compound; space group; case; lab value; theory; remark; result
orthorhombic K2SiP2; #72; -; -; r2SCAN+D3(BJ); without LO-TO splitting; maximum zone-center phonon frequency (no LO-TO splitting) 493 cm^-1
GeSi3; P-4m2; at 1 GPa; -; WC; -; calculated bandgap 0.24 eV
rhombohedral Cd5SSe3Te; #160; at 8 GPa; -; r²SCAN; without LO-TO splitting; maximum zone-center phonon frequency (no LO-TO splitting) 317 cm^-1
hexagonal Hf4AgZnN2; #187; -; -; HISS+SOC; -; calculated bandgap 0.00 eV
V2Re; P-3m1; -; -; r²SCAN; -; "electronic density of states near the Fermi level (within about 0.2 eV) 0.600 states/eV per atom; ⟨vF⟩ 4.960 10⁵ m/s; Drude ħω_p (rms average over x, y and z) 6.130 eV; ab-plane unscreened plasma frequency 5.916 eV; ωp ∥ c 6.539 eV; bulk resistivity × MFP, directional mean 8.668 10⁻¹⁶ Ω m²"
tetragonal ScIn2Al; #123; -; -; HSE06; -; "c33 121.3 GPa; c44 32.08 GPa; ν (Hill average) 0.283; longitudinal acoustic velocity (polycrystalline average) 4.459 km s⁻¹; polycrystalline transverse sound velocity 2.453 km s⁻¹; elastic Debye temperature θD 296.2 K"
Ag2Pb2S3; C2/m; -; -; rVV10; doubtful: it includes the strain energy of another functional's geometry; ΔHf -0.36 eV per atom
hexagonal Zr3Si5; #189; -; -; r²SCAN; -; average volume per atom 16.7 Å³ per atom
ZrP; Fm-3m; -; volume 18.30 Å³/atom (diffraction); LDA; -; average volume per atom 17.6 Å³ per atom
cubic Rh7Ga; #225; -; -; HSE06; -; average volume per atom 13.5 Å³ per atom
tetragonal ScZrGe; #129; -; -; HSE06; -; electronic density of states near the Fermi level (within about 0.2 eV) 0.397 states/eV per atom
CaYPt2; P4/mmm; +0.75% uniaxial strain along [001]; -; rSCAN; -; calculated bandgap 0.00 eV